DFT results

Formula & Symmetry & Case & measured & Functional & Calculated bandgap [eV] \\
\hline
ZrW2N3 & P-3m1 & - & - & PBEsol & 0.00 \\
Al$_2$LaO$_6$Sc & P4/mmm & - & - & MS2 & 2.28 \\
CuAu-ordered Ga2PAs & P-4m2 & - & Ga2PAs (alloy, F-43m): band gap = 2.0 eV (300 K) & LDA & 1.08 \\
AsGa$_2$In$_2$P$_3$ & Pm & - & - & PBEsol & 0.55 \\
zincblende CdSe & F$\bar{4}$3m & - & band gap = 1.7 eV (zincblende, 300 K) & HSE06@PBE & 1.38 \\
Ge$_4$Si$_3$Sn & P$\bar{4}$3m & ε$_{biax}$ = -2% in the (001) plane & - & HSE06@PBE & 0.60 \\
CuO & P4$_2$/mmc & ε$_{biax}$ = +1.6% in the (001) plane & - & r²SCAN & 0.00 \\
Ca$_2$GaGe & Amm2 & - & - & PBEsol & 0.00 \\
rhombohedral NaAsF6 & R-3 & - & - & GW (G0W0 from PBE) & 10.47 \\
AlGaN$_2$ & P3m1 & +1.5% biaxial (0001) strain at constant perpendicular cell length & - & PW91 & 2.47 \\
CdZnTe2 & R3m & - & - & HSE06 & 1.45 \\
MoO$_6$W & - & nanosheet, -0.75% in-plane biaxial strain & - & PBEsol+U & 0.42 \\
O$_4$TaY & P$\bar{4}$m2 & - & O4TaY (phase not stated): optical gap = 5.0 eV (luminescence excitation spectrum) & mBJ & 3.87 \\
HfO$_6$Pb$_2$Zr & R3m & uniaxial strain ε = -0.8% along [0001] & - & HSE06@PBE & 4.07 \\
Sc3Ga5BAl3N12 & P31m & -1% biaxial strain in the (10-10) plane & - & r²SCAN & 2.71 \\
MgO$_2$Zn & P$\bar{4}$m2 & ε$_{biax}$ = -1% in the (001) plane & Mg0.5Zn0.5O (alloy): band gap = 4.5 eV (film) & PBEsol0 & 4.42 \\
Ga$_2$Ge$_2$S$_3$Se$_2$ & P3m1 & fixed Sc$_2$Ge$_2$Se$_2$S$_3$ cell & - & r2SCAN+rVV10 & 0.00 \\
GeO$_4$Si & Cmmm & - & - & HSE06@PBE & 5.04 \\
wurtzite BeO & P6$_3$mc & - & band gap = 10.6 eV & HSE06@PBE & 9.51 \\
GaLuO$_3$ & P6$_3$/mmc & +1% biaxial (0001) strain at constant perpendicular cell length & - & PBEsol+D3(BJ) & 2.23 \\
ScGe2SbTe5 & P3m1 & - & - & LDA & 0.28 \\
In$_2$SSe & P3m1 & P3m1 ordered phase, 33% dissimilar pairs & - & HSE06@PBE & 1.14 \\
Sn2Pt2S7Se & P3m1 & - & - & SCAN & 0.69 \\
B1 AlN & - & ε$_{biax}$ = -1.6% in the (111) plane & unstrained AlN (wurtzite, P63mc): band gap = 6.2 eV (300 K, direct) & HSE06 & 6.26 \\